When ordered Ge0.75Si0.25O2 in P2, no. 3 (under uniaxial strain of +3% in the [100] direction) is calculated with PBE (remark: without LO-TO splitting), the ω_max(Γ) is 768 1/cm. We ran PBE on GdNi2Si3 in P6/mmm, no. 191 and found that its net spin moment is 1.13 μB/atom. When AuCuAl4 in Cccm, no. 66 (under uniaxial strain of +2.4% in the [100] direction) is calculated with r2SCAN, the calculated band gap is 0.00 eV. We ran RPBE on Cs2PbSnCl6 in P4/m, no. 83 and found that its volume is 37.2 Å³/atom. We ran LDA on ZnSiN2 in R3m, no. 160 (remark: doubtful) and found that its CBM effective mass is 0.44 mₑ. When a free-standing 2D crystal of In3GaSe3S (in-plane strain: +0.75%, biaxial) is calculated with r2SCAN, the min. optical phonon freq. at Γ (imag. as negative) is 43.95 1/cm. When a free-standing 2D crystal of Zr2VWSe8 (cell parameters taken from Zr2VWS8) is calculated with PBEsol, the mean nearest-neighbour (NN) spacing is 2.537 angstrom, the thickness d from the bottommost to the topmost atom is 3.425 angstrom and the average nearest-neighbor distance at the 3-coordinate Se site is 2.576 angstrom. When SnGeO3 in C2/c, no. 15 is calculated with PBE, the average nearest-neighbor distance at the 6-coordinate Sn site is 2.578 angstrom. We ran GLLB-SC on Cs2AgInCl6 double perovskite (+3% isotropic strain within the (001) plane) and found that its calculated direct gap Eg,dir is 2.285 eV. When AlPS2Te2 in C2 (+1.5% biaxial strain in the (001) plane) is calculated with r2SCAN+D3(BJ), the calculated band gap is 0.72 eV. We ran PBEsol on ordered In0.5Al0.5N in I-42d, no. 122 (+3.6% isotropic strain within the (001) plane) and found that its calculated direct gap Eg,dir is 1.103 eV. Experiment gives In0.5Al0.5N (alloy, wurtzite, P63mc) an optical gap of 2.56 eV (film, sputtered on sapphire, degenerate n-type 10^20-10^21 cm-3, Burstein-Moss shifted). When a sheet of SnS2 (+1.6% uniaxial strain along a shortest lattice vector) is calculated with WC, the ionization potential is 6.77 eV. We ran PBEsol on FeCo2NiGe8 in P4/mmm, no. 123 (P = 4 GPa) and found that its a-axis lattice constant is 5.555 angstrom, its lattice constant c is 5.559 angstrom, its density is 7.874 g cm⁻³, its mean nearest-neighbour (NN) spacing is 2.402 angstrom and its average nearest-neighbor distance at the 4-coordinate Ge site is 2.406 angstrom. When Ta2O5 in Cm, no. 8 is calculated with PBE, the shortest center-to-vertex distance in the Ta coordination polyhedron is 1.870 angstrom and the longest Ta–X distance (X = first-shell neighbor) is 2.287 angstrom. We ran PET-OMAD-S (machine-learned potential) on HfZr2C2N in P3m1 and found that its c44 is 179.5 GPa, its Poisson's ratio from the Hill-averaged bulk and shear moduli is 0.219, its longitudinal wave velocity of the polycrystalline aggregate is 7.003 km s⁻¹, its polycrystalline transverse sound velocity is 4.199 km s⁻¹ and its elastic Debye temperature θD is 599.7 K. When Ga2AlAs2Sb in I-4m2, no. 119 is calculated with SCAN (remark: doubtful: it includes the strain energy of another functional's geometry), the heat of formation is -0.35 eV per atom. We ran vdW-DF-C09 on YMnCo in Imma, no. 74 (+2% isotropic strain within the (001) plane) and found that its DOS within ~0.2 eV of EF is 1.007 states/eV per atom, its spin polarisation of the electronic states near the Fermi level is -4.71 % and its largest atomic spin magnetic moment is 2.205 μ_B. When Hf3SiGe2O12 in P2, no. 3 is calculated with PBE, the average nearest-neighbor distance at the 4-coordinate Hf site is 1.952 angstrom. We ran PBE+D3(BJ) on CsI in Fm-3m, no. 225 and found that its static dielectric constant is 5.3. As measured, CsI (Pm-3m) has a static permittivity of 6.54 (290 K). When MnB2 in P6/mmm, no. 191 (-3.6% isotropic strain within the (11-20) plane) is calculated with optB88-vdW (remark: not the ground state), the net spin moment is 0.55 μB/atom. When unstrained MnB2 (AlB2 type, P6/mmm) is measured, the saturation moment per atom is 0.0833 μB (bulk magnetic measurements). We ran LDA on InAlSb2 in P-4m2 (-1.5% biaxial strain in the (001) plane) and found that its calculated direct gap Eg,dir is 0.594 eV. When delafossite CuInO2 in R-3m, no. 166 (+2.25% biaxial strain in (0001), no Poisson relaxation) is calculated with PBE (remark: doubtful: the gap is so narrow that the bands may be crossed or inverted), the calculated direct gap Eg,dir is 0.436 eV. We ran r2SCAN on InH2F in P4/mmm and found that its heat of formation is -0.73 eV per atom. When wurtzite CdO in P63mc (+2% biaxial strain in the (11-20) plane) is calculated with PBE+D3, the energy difference ΔE with respect to the unstrained lattice is 3.409 meV atom⁻¹ and the average in-plane stress (tensile positive) is 1.786 GPa. When ordered Cd0.5Mg0.5Te in P3m1, no. 156 (-1.6% isotropic strain within the (0001) plane) is calculated with PBEsol, the hole effective mass (harmonic mean over directions) is 0.281 mₑ, the energy difference ΔE with respect to the unstrained lattice is 3.829 meV atom⁻¹ and the average in-plane stress (tensile positive) is -1.096 GPa. When RuPt in R-3m, no. 166 (+1% isotropic strain within the (0001) plane) is calculated with LDA (VWN), the DOS within ~0.2 eV of EF is 1.407 states/eV per atom and the average vF is 4.421 10⁵ m/s. We ran EAM (force field) on γ′-AlNi3 in Pm-3m and found that its volume is 12.1 Å³/atom. We ran PBEsol on YGa4N5 in R-3m, no. 166 (cell parameters taken from YSc4N5) (remark: doubtful: the gap is so narrow that the bands may be crossed or inverted) and found that its calculated band gap is 0.14 eV. We ran GFN1-xTB (tight binding) on NbW3S8 in Pmm2, no. 25 and found that its DOS within ~0.4 eV of EF is 0.307 states/eV per atom. We ran PET-OMAD-S (machine-learned potential) on Li2Zn in R3m, no. 160 and found that its volume is 15.7 Å³/atom. When KYTi2O6 in Amm2, no. 38 is calculated with PBE, the calculated band gap is 2.22 eV. When AgCuS in Cmcm is calculated with PBEsol, the a-axis lattice constant is 3.899 angstrom, the lattice parameter b is 6.715 angstrom, the lattice constant c is 8.050 angstrom, the density is 6.412 g cm⁻³, the mean nearest-neighbour (NN) spacing is 2.297 angstrom and the shortest center-to-vertex distance in the Cu coordination polyhedron is 2.239 angstrom. In experiments on it, a = 4.06, b = 6.66, c = 7.99 Å (diffraction, on the paper's own axes) and the density is 6.194 g/cm³ (stromeyerite, X-ray density).